tetragonal TiS$_2$ (titanium(IV) sulfide) (P4$_2$/mnm, tetragonal), at p = 6 GPa; HSE06; average volume per atom: 18 Å^3/atom; vs experimental value: TiS2 (C2/m) at ambient pressure: volume = 39.12 Å³/atom (diffraction)
monoclinic zirconium molybdate (C2/c, monoclinic), -0.75% strain applied along the [001] axis; PET-OMAD-S (machine-learned potential); average volume per atom: 13 Å^3/atom; vs experimental value: unstrained ZrMo2O8 (C2/c): volume = 13.00 Å³/atom (diffraction)